DFT results

ordered WNbSe3.5Te0.5 (Pm, No. 6) was studied in r2SCAN+D3(BJ), where its cell volume per atom equals 22 Å^3/atom. Within PET-OMat-S (machine-learned potential), Y3Sc2GaN6 (P3m1, No. 156) is found to have an E_form of -1.5 eV/atom. Within DFT-PBE, CsCl-type AuMg is found to have a cell volume per atom of 18 Å^3/atom. As measured, AuMg (Pm-3m) has a volume of 17.31 Å³/atom (diffraction). Within DFT-PBEsol, NiSi2 (Fm-3m) is found to have an a-axis lattice constant of 5.400 Å, a ρ_calc of 4.846 g/cm3 and a nearest-neighbor distance averaged over all atoms of 2.338 Å. Experimentally, it has a = 5.395 Å (fluorite) and a density of 4.93 g/cm³. B2 cesium bromide was studied in r2SCAN+rVV10, where its cell volume per atom equals 39 Å^3/atom. Within PET-OMAD-S (machine-learned potential), Pb6S3Se2Te (P4/mmm) (at 0.5 GPa) is found to have a cell volume per atom of 28 Å^3/atom. cobalt aluminide (CoAl) (R-3m, No. 166) was studied in DFT-r2SCAN, where its net magnetization equals 0.5 μ_B/atom. Within DFT-r2SCAN, Cs2SnBrClI4 (I4mm, No. 107) (+1.5% (001) biaxial strain) is found to have a me* of 0.37 m0. Al4Se3S (P3m1) (-1.5% biaxial strain in the (0001) plane, other dimensions held) was studied in PBE+D3(BJ), where its strain-induced change in total energy equals 4.713 meV/atom and its mean in-plane normal stress in the tension-positive convention equals -1.981 GPa. calcium disulfide (CaS2) (I4/mmm, No. 139) was studied in DFT-r2SCAN, where its E_form equals -1.5 eV/atom. Within DFT-PBEsol, marcasite-type RuSb2 (Pnnm) (+1.5% biaxial strain in the (100) plane, other dimensions held) is found to have a lowest zone-centre optic mode frequency (negative when imaginary) of 87.79 cm^-1. ordered Ba0.5Sr0.5RuO3 (Fm-3m, No. 225) was studied in DFT-PBEsol, where its cell volume per atom equals 12 Å^3/atom. ordered GaP0.5As0.25Sb0.25 (I-4, No. 82) (+0.8% (110) biaxial strain) was studied in DFT-PBE, where its me* equals 0.06 m0. Within DFT-PBE, lanthanum gallate (LaGaO3) (Imma, No. 74) is found to have a cell volume per atom of 12 Å^3/atom. As measured, LaGaO3 (Pnma) has a volume of 11.74 Å³/atom (diffraction). Within MEAM (force field), Fe2Co3Ni3 (P-4m2, No. 115) is found to have a cell volume per atom of 11 Å^3/atom. Within DFT-PBE, Nb4AsP3 (P1) is found to have an E_form of -1.0 eV/atom. Within DFT-PBEsol, Ta2CrV2N5 (P3m1, No. 156) (-0.5% uniaxial strain parallel to [0001]) is found to have a cell volume per atom of 9 Å^3/atom. Within PET-MAD-S 1.6 (machine-learned potential), ordered In0.5Ga0.5As0.5Sb0.5 (R3m, No. 160) (+0.75% uniaxial strain parallel to [11-20]) is found to have a strain-induced change in total energy of 0.386 meV/atom and a σ (uniaxial, tension positive) of 0.566 GPa. Within DFT-PBEsol, PbSnPCl (R3m, No. 160) is found to have an E_form of -0.4 eV/atom. Within DFT-PBE, Zr2O3S (Pmm2) is found to have a me* of 0.67 m0. Within DFT-PBEsol, KO3Cl phase II (lattice parameters set to KO3Br values) is found to have a calculated minimum direct band gap of 5.092 eV. Measurements on unstrained KO3Cl (P21/m) find a band gap of 8.0 eV (reflection and photoemission yield spectra). Within DFT-PBEsol, B-Nb2O5 (C2/c) is found to have a cell volume per atom of 12 Å^3/atom. Experimentally, it has a volume of 11.91 Å³/atom (diffraction). tin(IV) nitride (Sn3N4) (P31c, No. 159) was studied in DFT (LDA), where its me* equals 0.11 m0. A nanosheet of ordered HfS0.5Se1.5 was studied in PBE+D3(BJ), where its nearest-neighbor distance averaged over all atoms equals 2.607 Å, its geometric thickness (center to center of the outermost atoms) equals 9.203 Å, its a-axis lattice constant equals 3.698 Å, its b-axis length equals 6.399 Å and its average Hf-site bond length (6 nearest neighbors) equals 2.641 Å.